DFT results

trigonal FeKO₆Cl (P312) by r2SCAN+rVV10 -> average volume per atom 12.5 Å³/atom
SrPd2Pt2Ag (Imm2) by DFT (PBEsol) -> average volume per atom 18.0 Å³/atom
orthorhombic Zn₂Mg₂STe₃ (Pmm2), uniaxial strain ∥ [100]: +1% by PET-MAD-S 1.6 (machine-learned potential) -> average volume per atom 28.4 Å³/atom
monoclinic RhClI₂ (C2/m) by rVV10 -> average volume per atom 30.2 Å³/atom
tetragonal Li₂InGaSe₄ (lithium indium gallium selenide) (I4̄), at a pressure of 3 GPa by optB88-vdW -> average volume per atom 23.6 Å³/atom
monoclinic Ca₂HfVN₄ (calcium hafnium vanadium nitride) (P2/m) by DFT (r2SCAN) (remark: doubtful: a missing or small moment may come from starting with too little spin, or none) -> average volume per atom 11.9 Å³/atom
tetragonal Ni-Au compound NiAu₃ (P4/mmm), (001) plane strained biaxially by -3% by DFT (r2SCAN) -> average volume per atom 15.6 Å³/atom
Hf3VN (Pm-3m) by SevenNet-0 (machine-learned potential) -> average volume per atom 17.9 Å³/atom
rhombohedral Ga₇NP₃As₃ (R3m) by PET-OMat-S (machine-learned potential) -> average volume per atom 20.8 Å³/atom
tetragonal Ti-Rh-Pd compound Ti₄RhPd (P4/mmm) by rev-vdW-DF2 -> average volume per atom 15.6 Å³/atom
InAg2Sb (Pmmm) by DFT (r2SCAN) (remark: doubtful: it relaxed to a cell whose proportions differ from the given one's by over 8%) -> average volume per atom 23.3 Å³/atom
InVO4 (Pnc2) by mBEEF -> average volume per atom 11.6 Å³/atom; vs lab value: InVO4 (Cmcm): volume = 13.53 Å³/atom (diffraction)